Simulation summary

| compound | space group | system | expt. | functional | result |
|---|---|---|---|---|---|
| Al2O3 | Pnnm, No. 58 | - | Al2O3 (α, corundum, R-3c): band gap 8.75 eV | GW (G0W0 from PBEsol) | calculated direct band gap 6.157 eV |
| Ge3SiO8 | P2/m | +2% biaxial strain in the (100) plane, other dimensions held | - | GW (G0W0 from PBE) | calculated direct band gap 3.861 eV |
| LaCo3B4O12 | R32 | +1% biaxial strain in the (0001) plane | - | PBEsol | calculated direct band gap 0.672 eV |
| PbTiO3 | P4mm, No. 99 | biaxially strained by +3.6% in the (100) plane | unstrained PbTiO3 (P4mm): density 7.78 g/cm³ (ceramic); unstrained PbTiO3 (P4mm): a = 3.904, c = 4.157 Å (295 K, experimental ambient value quoted from Joseph et al.) | LDA | length of lattice vector c 4.174 Å; ρ_calc 7.983 g/cm³; average nearest-neighbour interatomic distance 1.989 Å; minimum first-shell coordination distance d_min of Pb 2.467 Å; d_max from Pb to its first coordination shell 2.797 Å; ε⊥ (normal to the (100) plane) -2.424 % |